First-principles data

orthorhombic TaCu₅ in Cmmm, #65 | LDA (remark: doubtful: it includes the strain energy of another functional's geometry) | formation energy: 0.19 eV per atom
rhombohedral HgGa₂Se₂ in R-3m, #166 | mBEEF | mean electron effective mass: 0.19 electron masses
monoclinic MgAu₂F₈ in C2/m, #12 | r²SCAN+D3(BJ) (remark: doubtful) | hole mass (harmonic mean over directions): 4.628 m_e
tetragonal AsVO₄ in I4₁/amd, #141 | PBEsol | hole mass (harmonic mean over directions): 0.527 m_e
tetragonal ScPt₂Zn in I4/mmm, #139 | vdW-DF3-opt1 | volume: 15.4 Å³ per atom
Rb4KH5 in R-3m | r²SCAN (remark: without LO-TO splitting) | highest zone-center phonon frequency: 756 cm⁻¹
CaCdSi in P4/nmm | LDA | formation energy: -0.45 eV per atom
V4InSnC2 in P-6m2 | r²SCAN+SOC | formation energy: -0.43 eV per atom
TiTa4NbC6 in P3m1 | optB88-vdW | theoretical band gap: 0.00 eV
rutile GeO2 in P42/mnm | QSGW | theoretical band gap: 5.45 eV [observed: band gap = 4.6 eV (rutile, single crystal, spectroscopic ellipsometry)]
rhombohedral WMoO₆ in R3m, #160, +1% [0001] uniaxial strain | HSE06 | theoretical band gap: 3.48 eV
B5N3Sb2 in Imm2 | PBEsol (remark: without LO-TO splitting) | highest zone-center phonon frequency: 1119 cm⁻¹
tetragonal BaAg₂Sn₂ in I4/mmm, #139 | PBEsol | lattice constant a: 4.783 Å | lattice constant c: 11.37 Å | density: 7.541 g/cm³ | mean distance to the nearest neighbour: 2.955 Å | shortest distance from Sn to its first shell of neighbours: 2.775 Å | longest distance from Sn to its first shell of neighbours: 2.867 Å [observed: a = 4.81, c = 11.35 Å (single crystal, single-crystal X-ray diffraction), density = 7.47 g/cm³ (ThCr2Si2 type, X-ray density, X-ray diffraction)]
Ta8Ni3C in P422 | OFR2 (remark: doubtful: it includes the strain energy of another functional's geometry) | formation energy: -0.20 eV per atom
rhombohedral Sr₂BiI in R-3m, #166 | PBEsol | volume: 39.5 Å³ per atom
orthorhombic CaAlSi in Cmcm, #63 | HISS | theoretical band gap: 0.00 eV [observed: CaAlSi (P-6m2): band gap = 0 eV (a metal, no gap)]